Computed values

1. 2H-silver indium oxide (P63/mmc): vdW-DF3-opt2 cell volume per atom 14.9 Å^3/atom [observed: AgInO2 (R-3m): volume 14.63 Å³/atom (diffraction)]
2. Ir2 Ta1 Zr1 (Pm): SG4 cell volume per atom 17.0 Å^3/atom
3. Al1 Ga1 Nb1 Ti1 (Pmmm): MACE-MPA-0 (machine-learned potential) cell volume per atom 16.1 Å^3/atom
4. ordered Cu2Sn0.5Si0.5S3 (Cm), (001) biaxial strain, ε = -2.4%: r2SCAN+D3(BJ) cell volume per atom 17.8 Å^3/atom